With HSEsol, we obtain for ordered W$_{0.5}$Mo$_{0.5}$Te$_{2}$ [P-3m1] a calculated widest gap near the Fermi level of 1.135 eV and a calculated gap between filled and empty levels of 1.135 eV.

With WC, we obtain for Na substituting for Cd (next to 4 Br and 2 S) in CdSbS2Br [C2/m] (1 in 6) a calculated widest gap near the Fermi level of 1.487 eV and a calculated gap between filled and empty levels of 0.000 eV.

Calculations on ordered GaSe$_{0.5}$S$_{0.5}$ [P3m1] with HSE06@PBE yield a calculated widest gap near the Fermi level of 1.762 eV and a calculated gap between filled and empty levels of 1.762 eV.

Calculations on the $\mathrm{P_{N}}$ defect (site 2 of 6) in ordered Ga$_{0.5}$Al$_{0.5}$N [Cm] (1/12 substitution) with PBEsol+D3 yield a calculated widest gap near the Fermi level of 1.632 eV and a calculated gap between filled and empty levels of 1.632 eV.

Calculations on the $\mathrm{As_{O}}$ defect in periclase (MgO) (1/27 substitution) with PBE0 yield a calculated widest gap near the Fermi level of 3.135 eV, a calculated gap between filled and empty levels of 0.000 eV, a net spin moment of the cell of 1 μB and a largest spin moment on one atom of 0.361 μB. Experiment gives undoped MgO (magnesia, Fm-3m) a band gap of 7.8 eV.

With HSE06@PBE, we obtain for GaAl$_{2}$N$_{3}$ [P3m1] a calculated widest gap near the Fermi level of 4.327 eV and a calculated gap between filled and empty levels of 4.327 eV. Measurements on GaAl2N3 (alloy, P63mc) find a band gap of 4.87 eV (film, optical transmittance and reflectance).

With PBEsol, we obtain for ScAlCTe [R3m] a calculated widest gap near the Fermi level of 0.584 eV and a calculated gap between filled and empty levels of 0.584 eV.

Calculations on the $\mathrm{Al_{i}}$[0] defect in Al$_{3}$P$_{2}$As [P1] (calculated in a cell of 24 atoms) with LAK yield a calculated widest gap near the Fermi level of 0.979 eV and a calculated gap between filled and empty levels of 0.000 eV.

With LDA, we obtain for the $\mathrm{Hg_{Ag}}$ defect in AgCu$_{3}$O$_{2}$ [R-3m] (1/4 substitution) a calculated widest gap near the Fermi level of 0.412 eV and a calculated gap between filled and empty levels of 0.000 eV.

With WC, we obtain for the $\mathrm{V_{N}}$[0] defect in YInN$_{2}$ [R-3m] (calculated in a cell of 28 atoms) a calculated widest gap near the Fermi level of 1.113 eV and a calculated gap between filled and empty levels of 0.000 eV.

Calculations on M'-YTaO4 [P2/c] with PBE0 yield a calculated widest gap near the Fermi level of 6.437 eV and a calculated gap between filled and empty levels of 6.437 eV. In the lab, YTaO4 (P2/c) shows a band gap of 5.1 eV (powder, absorption edge and luminescence excitation).

Calculations on a neutral O interstitial in marcasite-type RuAs2 [Pnnm] (24-atom cell) with SCAN yield a calculated widest gap near the Fermi level of 0.428 eV and a calculated gap between filled and empty levels of 0.428 eV. When undoped RuAs2 (Pnnm) is measured, the optical gap is 0.8 eV (powder, 295 K, approximate, diffuse reflectance).

Calculations on a neutral Sr-on-La antisite in SrLaGaO4 [I4mm] (35-atom cell) with WC yield a calculated widest gap near the Fermi level of 3.642 eV and a calculated gap between filled and empty levels of 0.000 eV.

With PBE+D3(BJ), we obtain for Ge substituting for Sb (next to 2 S, 1 Se and 3 Te) in Sb2SeSTe [P2/m] (1 in 16) a calculated widest gap near the Fermi level of 0.444 eV and a calculated gap between filled and empty levels of 0.000 eV.

With r2SCAN+rVV10, we obtain for the $\mathrm{Y_{Zr}}$ defect in ordered Hf$_{0.5}$Zr$_{0.5}$O$_{2}$ [I-4m2] (20% Y doping) (remark: doubtful: the cells may be in different spin or electronic states, so their differences needn't come from the stated change) a calculated widest gap near the Fermi level of 4.679 eV.

With HSE06@PBE, we obtain for Se$_{3}$S [P3$_{1}$] a calculated widest gap near the Fermi level of 1.811 eV and a calculated gap between filled and empty levels of 1.811 eV.

Calculations on ZrSnSe4 [P-3m1] with HSE06 yield a calculated widest gap near the Fermi level of 1.006 eV and a calculated gap between filled and empty levels of 1.006 eV.

With HSE06@PBE, we obtain for Zn$_{3}$SSe$_{2}$ [P6$_{3}$mc] a calculated widest gap near the Fermi level of 2.299 eV and a calculated gap between filled and empty levels of 2.299 eV.

Calculations on Ca$_{2}$Mg$_{4}$AsBi$_{3}$ [P3m1] with PBEsol0 yield a calculated widest gap near the Fermi level of 1.645 eV and a calculated gap between filled and empty levels of 1.645 eV.

With LDA, we obtain for ordered Sc$_{0.8}$In$_{0.2}$N [R-3m] a calculated widest gap near the Fermi level of 0.385 eV and a calculated gap between filled and empty levels of 0.385 eV.

With PBEsol, we obtain for Sc$_{2}$O$_{3}$ [R-3c] a calculated widest gap near the Fermi level of 4.184 eV and a calculated gap between filled and empty levels of 4.184 eV. In experiments on Sc2O3 (Ia-3), the band gap is 6.3 eV.

Calculations on a neutral As-on-P antisite (site 2 of 5) in Ga6P5As [P3m1] (36-atom cell) with HSE06@PBE yield a calculated widest gap near the Fermi level of 2.016 eV and a calculated gap between filled and empty levels of 2.016 eV.

Calculations on LuH$_{3}$O$_{3}$ [P6$_{3}$] with PBEsol yield a calculated widest gap near the Fermi level of 3.795 eV and a calculated gap between filled and empty levels of 3.795 eV.

With PBEsol, we obtain for ordered ZnS$_{0.5}$Te$_{0.5}$ [R3m] a calculated widest gap near the Fermi level of 0.251 eV and a calculated gap between filled and empty levels of 0.251 eV. When ZnS0.5Te0.5 (alloy) is measured, the band gap is 2.36 eV.

With PBE+D4, we obtain for ordered Ga$_{0.5}$Al$_{1.5}$O$_{3}$ [R3] a calculated widest gap near the Fermi level of 4.486 eV and a calculated gap between filled and empty levels of 4.486 eV. In the lab, Ga0.5Al1.5O3 (alloy, R-3c) shows a band gap of 7.88 eV (film, XPS energy-loss onset).

Calculations on the $\mathrm{Sn_{Ge}}$ defect (site 4 of 5) in Ge$_{5}$Si$_{9}$ [R3m] (1/15 substitution) with GFN1-xTB (tight binding) yield a calculated widest gap near the Fermi level of 0.356 eV and a calculated gap between filled and empty levels of 0.356 eV.

With rSCAN, we obtain for AlBAs$_{2}$ [R3m] a calculated widest gap near the Fermi level of 0.704 eV and a calculated gap between filled and empty levels of 0.704 eV.

With HSE06@PBE, we obtain for the $\mathrm{V_{O}}$[0] defect (site 5 of 6) in MgZn$_{2}$O$_{3}$ [P3m1] (calculated in a cell of 36 atoms) a calculated widest gap near the Fermi level of 2.760 eV and a calculated gap between filled and empty levels of 2.760 eV. In experiments on MgZn2O3 (alloy, P63mc), the band gap is 3.99 eV (film, optical transmission).

Calculations on ordered Mg$_{0.4}$Zn$_{0.6}$O [R3m] with PBE0@PBE yield a calculated widest gap near the Fermi level of 3.786 eV and a calculated gap between filled and empty levels of 3.786 eV. Experiment gives Mg0.4Zn0.6O (alloy, wurtzite, P63mc) an optical gap of 4.35 eV (film, 298 K, approximate, excitonic absorption edge, barrier layers, optical transmittance).

With rSCAN, we obtain for MgCo2S4 [Fd-3m] a calculated widest gap near the Fermi level of 1.135 eV and a calculated gap between filled and empty levels of 1.135 eV.

With PBEsol, we obtain for the $\mathrm{In_{Ti}}$ defect in Mg$_{2}$TiSiO$_{6}$ [R3] (1/4 substitution) a calculated widest gap near the Fermi level of 3.172 eV and a calculated gap between filled and empty levels of 0.000 eV.

Calculations on a neutral In-on-Ga antisite (site 1 of 3) in InGaAs2 [P1] (24-atom cell) with r²SCAN yield a calculated widest gap near the Fermi level of 0.364 eV and a calculated gap between filled and empty levels of 0.364 eV. When Ga0.5In0.5As (alloy) is measured, the band gap is 0.8 eV (polycrystal, 100 K, direct, n = 5e16 to 2.5e18 cm-3, photoconductivity).